Simulation summary

trigonal Lu$_2$PdAl$_6$ (space group P$\bar{3}$m1) by HISS → computed bandgap 0.00 eV
tetragonal CaGeP$_2$ (space group I$\bar{4}$2d) by GW (G0W0@r2SCAN) → computed bandgap 1.77 eV
rhombohedral LaSeF (space group R$\bar{3}$m) by PBEsol → computed bandgap 2.19 eV; vs lab value: LaSeF (P4/nmm): band gap = 2.3 eV (powder, diffuse reflectance)
Ga2AlP2As (space group P-3m1), at 4.5 GPa by PBEsol → computed bandgap 0.00 eV